DFT results

r2SCAN gives a neutral Al interstitial in IrAl5 in I4/mcm, no. 140 (calculated in a cell of 24 atoms) a density of states within about 0.4 eV of the Fermi level of 0.210 states/eV per atom. PBEsol gives a Ga-on-Si substitution (next to 8 Fe and 2 Si) in Fe5Si3 in I4/mcm, no. 140 (sublattice concentration 1/12) a density of states within about 0.4 eV of the Fermi level of 0.870 states/eV per atom, a spin polarisation near the Fermi level of -33.51 %, a net spin moment of the cell of 30.94 μB and a largest spin moment on one atom of 1.867 μB. r2SCAN predicts that Ba2AgZn4Al3 in P-4m2, no. 115 has a density of states within about 0.4 eV of the Fermi level of 0.476 states/eV per atom. r2SCAN gives Cu substituting for Mg in CaMgTi2O6 in R3 (1 in 4) a substitution energy of 5.3 eV. PET-OMAD-S (machine-learned potential) gives a neutral W vacancy defect (site 1 of 3) in W3Si5C8 in Pm, no. 6 (64-atom cell, μ_i = μ_i(pure element)) a defect formation energy of 2.1 eV. r2SCAN gives the (10-10) surface of CePd2In in P63/mmc (8.0 Å film) (remark: doubtful: it includes the strain energy of another functional's geometry) a surface energy of 1.5 J/m2. PET-OMat-S (machine-learned potential) gives Sr2Pd3ZnAl2Ga2 in I212121 a shear modulus (Hill average) of 16.77 GPa, a Young's modulus (Hill average) of 46.59 GPa, a highest zone-centre vibration of the computed cell of 259.2 cm⁻¹, an energy of mixing from Sr2Pd3ZnGa4 and Sr2Pd3ZnAl4 in the P-4m2 structure of -0.080 meV/atom, a Poisson's ratio (Hill average) of 0.389 and a longitudinal speed of sound in a polycrystal of 3.905 km/s. MVS predicts that the (110) facet of CrPd4 in I4/m, no. 87 (12.9 Å thick film) (remark: not the ground state) has a density of states within about 0.2 eV of the Fermi level of 1.287 states/eV per atom, a spin polarisation near the Fermi level of 76.36 % and a largest spin moment on one atom of 3.619 μB. HSE06 predicts that a neutral Mn antisite on the Cr site in MnCr2TeO8 in Cmmm, no. 65 (24-atom cell, μ_i = μ_i(pure element)) (remark: not the ground state; doubtful: it includes the strain energy of another functional's geometry) has a defect formation energy of 1.4 eV. mBEEF gives Nb substituting for V in Zr2V3Cr in R-3m (1 in 12) (remark: doubtful: it includes the strain energy of another functional's geometry) a substitution energy of 0.1 eV. PBEsol predicts that the (001) facet of KAlS2 in C2/c, no. 15 (7.6 Å thick film) has a surface energy of 0.6 J/m2. PET-OMat-S (machine-learned potential) predicts that Cu3Ag4AuAl in Cm, no. 8 has an energy of formation of 0.0 eV/atom. LDA predicts that the (11-20) facet of NaScS2 in R-3m, no. 166 (7.4 Å thick film) has an electron affinity of 3.5 eV. PBEsol predicts that Ta substituting for Cu in L12 AuCu3 in Pm-3m (1 in 24) has a density of states within about 0.4 eV of the Fermi level of 0.383 states/eV per atom. PBEsol predicts that the (110) facet of FeN4 in P-1, no. 2 (7.1 Å thick film) has a surface energy of 1.9 J/m2. mTASK predicts that the (010) facet of MgTiO3 in P-1, no. 2 (9.7 Å thick film) has an ionization energy of 7.5 eV. r2SCAN+D3(BJ)-ATM predicts that a Pd-on-Ru substitution in RuRh4Al5 in P4/mmm, no. 123 (sublattice concentration 1/4) has a substitution energy of -0.4 eV. HISS predicts that the (10-11) facet of HfPt2O6 in P-31m, no. 162 (12.5 Å thick film) has a calculated band gap of 2.6 eV. r2SCAN predicts that an In-on-Ti substitution (12-fold site) in Ti5Se4 in I4/m, no. 87 (sublattice concentration 1/15) has a density of states within about 0.4 eV of the Fermi level of 0.670 states/eV per atom. r2SCAN+SOC predicts that a neutral H interstitial in Pt5GaAs in P4/mmm (28-atom cell, from the pure elements) has a defect formation energy of 2.2 eV. PET-MAD-S 1.6 (machine-learned potential) predicts that K2TeBr4 in I4/mmm, no. 139 has an elastic constant C44 of 4.22 GPa, a highest zone-centre vibration of the computed cell of 160.0 cm⁻¹, a Poisson's ratio (Hill average) of 0.279, a longitudinal speed of sound in a polycrystal of 2.421 km/s, a transverse speed of sound in a polycrystal of 1.341 km/s and an elastic Debye temperature of 134.6 K. PBEsol gives TiPt2Al4 in R-3m, no. 166 (remark: without LO-TO splitting) a top optical phonon of 373 cm-1. PBEsol gives an Au-on-Pt substitution in WMoPt2 in P4/mmm, no. 123 (sublattice concentration 1/16) a density of states within about 0.4 eV of the Fermi level of 0.790 states/eV per atom. PBEsol gives the (110) surface of Sc3AgIn2 in P4/mmm (7.1 Å film) a work function of 3.9 eV. r2SCAN predicts that a Ge-on-Si substitution in Mg2Pd3Si in R-3m, no. 166 (sublattice concentration 1/4) has a lattice constant a of 5.433 Å, a lattice constant c of 11.34 Å, a mean distance from the doped site to its 6 nearest neighbours of 2.509 Å and a change in volume per atom of 0.889 %. PBEsol+D3(BJ) predicts that Cs2P3 in Fmmm, no. 69 has a volume of 32 Å³/atom. Measurements on it find a volume of 35.29 Å³/atom (diffraction). r2SCAN+D3(BJ)-ATM predicts that a Sb-on-Si substitution in Si2SSe3 in Cm, no. 8 (8.33% Sb doping) has a net spin moment of the cell of 1 μB and a largest spin moment on one atom of 0.205 μB. HSE06 gives Ge substituting for As in Sr3As2 in P-3m1 (1 in 12) a calculated gap between filled and empty levels of 0.446 eV, a net spin moment of the cell of 1 μB and a largest spin moment on one atom of 0.241 μB. WC predicts that the (100) surface of Cs4RhO4 in I4/m (17.2 Å film) (remark: not the ground state) has a net moment of 0.3 μB/atom. HSEsol predicts that a B-on-C substitution in Cr4AuGaC2 in P-6m2, no. 187 (sublattice concentration 1/8) has a net spin moment of the cell of 36.72 μB and a largest spin moment on one atom of 2.712 μB. HSE06 predicts that As substituting for Se (site 2 of 2) in InAlSe2 in Cc (1 in 16) (remark: doubtful: it includes the strain energy of another functional's geometry) has a substitution energy of 1.9 eV. r2SCAN gives a neutral Al antisite on the Rh site in MgIrRhAl in F-43m, no. 216 (calculated in a cell of 32 atoms) a density of states within about 0.4 eV of the Fermi level of 0.217 states/eV per atom.